Calculated properties

Calculations on B1 LiF with DFT-PBE yield an average volume per atom of 8.5 Å3/atom. Experimentally, it has a volume of 8.17 Å³/atom (diffraction).

With DFT-PBE, we obtain for AgCu₅Sn₂ (Amm2, orthorhombic) a density of states within about 0.2 eV of the Fermi energy of 0.270 states/eV per atom.

Calculations on Mo (Im-3m) with RPBE yield an average volume per atom of 16.0 Å3/atom. In the lab, it shows a volume of 15.57 Å³/atom (diffraction).

With rev-vdW-DF2, we obtain for Sn3GeO4 (Cm) (-1% uniaxial strain along [001]) a unit-cell edge length a of 5.380 angstrom, a lattice parameter b of 5.374 angstrom, a lattice parameter c of 9.366 angstrom, a mass density of 6.044 g/cm³, a mean nearest-neighbour (NN) spacing of 2.146 angstrom and a shortest O–neighbor distance in the first coordination shell of 2.006 angstrom.